Simulation summary

| crystal | symmetry | method | remark | result | measured |
|---|---|---|---|---|---|
| K3BiCd2O6 | C2/m | r²SCAN+rVV10 | - | net magnetic moment μ 0.00 μ_B/atom | - |
| CrNbRuSe6 | P1 | r²SCAN+rVV10 | the magnetic order is undecided | maximum local magnetic moment 2.81 μB; saturation magnetic polarisation Js 0.00 T; modulus of the electron spin polarization P(EF) 15 %; energy gain of the FM state over the most stable alternative spin configuration -8 meV per magnetic atom | - |
| Sc3VC4 | Immm | r²SCAN | - | heat of formation -0.57 eV atom⁻¹ | - |
| lanthanum monosilicide | Cmcm | the learned potential PET-MAD, at its own relaxed structure and not DFT's | - | V0 (MLIP-relaxed structure) 25.49 Å^3/atom; ML-potential energy of formation for structures optimised with the same potential -0.801 eV atom⁻¹; ML-potential decomposition energy (negative if stable, all structures relaxed with the same potential) 13 meV per atom | LaSi (Pnma): volume = 25.16 Å³/atom (diffraction), formation enthalpy = -130 kJ/mol (298 K) |
| Sr2PtPI | R3m | r²SCAN+rVV10 | - | net magnetic moment μ 0.00 μ_B/atom | - |
| ZrTiGe2N5 | P2/c | r²SCAN | - | density 5.63 g/cc; decomposition energy ΔEd (compound minus competing phases) 81 meV per atom; cohesive energy of the solid 5.59 eV atom⁻¹; Fermi-level density of states 0.13 per eV per atom | - |
| NdPd4H4 | I4/m | r²SCAN+rVV10 | - | density 9.56 g/cc; Fermi-level density of states 0.199 per eV per atom | - |
| manganese disulfide | R-3m | r²SCAN+rVV10 | - | μ₀M (noncollinearity allowed) 0.00 T; m_net per magnetic atom (spins free to rotate) 0.00 μB | - |
| MgZn2GaN3 | Cm | HSE | - | calculated bandgap energy 1.87 eV | - |
| YAg2ScO4 | Pbcm | r²SCAN | - | density 5.69 g/cc; decomposition energy ΔEd (compound minus competing phases) 14 meV per atom; cohesive energy of the solid 5.63 eV atom⁻¹ | - |
| antimony arsenide | R-3m | r²SCAN | - | density 5.54 g/cc; decomposition energy ΔEd (compound minus competing phases) 24 meV per atom; cohesive energy of the solid 2.68 eV atom⁻¹; Fermi-level density of states 0.13 per eV per atom | SbAs (allemontite, R-3m): density = 6.277 g/cm³ (calculated from lattice constants, X-ray density) |
| Zr3Nb4N8 | P2/m | r²SCAN | - | mean atomic volume 11.8 Å^3/atom | - |